Computed values

formula; symmetry; method; theoretical electronic band gap [eV]; experiment
HgCrCl3; R-3; HSE06; 0.17; -
BiSb3Te6; P21/m; HSE06; 0.61; BiSb3Te6 (alloy, R-3m): band gap 0.17 eV (FTIR absorption edge)
aluminum(III) oxide; C2/m; HSE06; 6.58; band gap 7.4 eV (θ)
TiV2S6; C2/m; HSE06; 0.14; -
V3Ir4Al8; Pm-3m; r2SCAN; 0.00; -
Rb2NaPaTe4; P2/m; r²SCAN+rVV10; 0.95; -
Ru2Br5Cl; Amm2; HSE06; 0.90; -
UV3O10; P-1; r²SCAN+U; 0.95; -